Computed values

NbWRuC (P-6m2)
functional: SCAN
volume: 13.2 Å³/atom

B2 CoFe (Pm-3m, No. 221)
functional: r2SCAN
volume: 11.4 Å³/atom
expt.: volume 11.66 Å³/atom (diffraction)

CoSnCl6 (R-3, No. 148)
functional: r2SCAN
volume: 22.9 Å³/atom

AlBP2 (P-4m2, No. 115)
functional: PBEsol+D3(BJ)
volume: 15.4 Å³/atom

Sc2InYN4 (Cmmm)
functional: rMS-RPBEl
volume: 12.8 Å³/atom

Al4BP5 (R3m)
functional: PBEsol
volume: 18.7 Å³/atom

Sr3Ti2SnO9 (P-3m1, No. 164)
functional: PBEsol
volume: 12.3 Å³/atom

CdIn2SnO6 (R3, No. 146)
functional: r2SCAN
volume: 12.8 Å³/atom